PBE+D3(BJ) predicts that V<sub>2</sub>WMoS<sub>8</sub> (P-6m2, hexagonal) (-1% [1-100] uniaxial strain) has a mean ε<sub>trans</sub> of 0.186 %.

DFT-PBE gives 2H-copper(I) gallium oxide (P6<sub>3</sub>/mmc, hexagonal) an average high-frequency dielectric constant of 5.917 and a mean long-wavelength refractive index of 2.432.

When HgS (cinnabar, P3121) is measured, the longitudinal speed of sound is 2.4 km/s and the transverse speed of sound is 1.27 km/s. When HgS (phase not stated) is measured, the Debye temperature is 152 K (calorimetric, extrapolated to 0 K). r2SCAN+rVV10 gives β-mercury(II) sulfide (F-43m, cubic) a polycrystalline longitudinal elastic wave velocity v<sub>l</sub> of 3.249 km s⁻¹, a transverse acoustic velocity v<sub>T</sub> in polycrystalline form of 1.332 km s⁻¹ and a Debye temperature from elastic constants of 151.9 K.

DFT (LDA) gives rutile HfO2 (P42/mnm) a min. optical phonon freq. at Γ (imag. as negative) of 97.72 cm⁻¹.

DFT-r2SCAN predicts that rock-salt calcium monoselenide (Fm-3m, cubic) (sheared by +3.38% between the [001] and [110] axes) has an elastic strain energy of 2.745 meV atom⁻¹ and a τ<sub>shear</sub> of 1.003 GPa.

rev-vdW-DF2 predicts that TiWMoSi<sub>6</sub> (Fmm2, orthorhombic) has a near-Fermi-level density of states (DOS, window half-width ≈ 0.2 eV) of 0.328 states/eV per atom.

HSE06@PBE predicts that Al<sub>3</sub>P<sub>2</sub>As (Imm2, orthorhombic) (constrained to the Ga<sub>3</sub>P<sub>2</sub>As lattice) has a calculated E<sub>g</sub>^dir of 2.246 eV.

As measured, unstrained Ge2SeS (alloy, Pnma) has a smallest direct gap of 1.38 eV (polarised absorption and photoreflectance). HSE06@PBE gives Ge2SeS (Pmc21) (+1.2% biaxial strain in the (001) plane) a calculated E<sub>g</sub>^dir of 1.846 eV.

DFT (LDA) predicts that Mg<sub>2</sub>ScGa<sub>3</sub>O<sub>8</sub> (Cm, monoclinic) ((001) biaxial strain, ε = +1.5%) (remark: doubtful) has a directionally averaged hole effective mass (harmonic mean) of 1.092 m_e.

MS2 gives SnSiO4 (P2) an electron effective mass of 0.47 m_e.

DFT-PBE predicts that Hf2TiMoSi4 (Pmm2) has a theoretical density of 7.794 g/cc, an average nearest-neighbour interatomic distance of 2.648 angstrom, a lattice parameter a of 3.564 angstrom, a cell parameter along the b axis of 7.734 angstrom, a cell length c of 4.740 angstrom and a mean distance d<sub>avg</sub> of the 10 nearest atoms from the Mo site of 2.770 angstrom.

WC gives Co<sub>2</sub>NiAl<sub>4</sub> (Cm, monoclinic) a near-Fermi-level density of states (DOS, window half-width ≈ 0.2 eV) of 0.516 states/eV per atom, a spin polarization P close to the Fermi level of -23.74 % and a largest on-site spin moment of 0.458 μB.

AM05 predicts that W<sub>2</sub>MoO<sub>9</sub> (P-3m1, trigonal) has an E<sub>form</sub> of -2.05 eV atom⁻¹.

DFT-PBE predicts that Föppl-structure dilithium peroxide (+0.8% [11-20] uniaxial strain) has a low-frequency dielectric constant of 10.3.

GW (G0W0 from PBE) predicts that lithium niobite (LiNbO<sub>2</sub>) (remark: doubtful: the step to a band edge, which was taken from another method's bands, may not hold here) has a calculated band gap E<sub>g</sub> of 2.39 eV.

rSCAN gives NiHgPb<sub>4</sub> (I422, tetragonal) a V/N of 25.3 A^3/atom.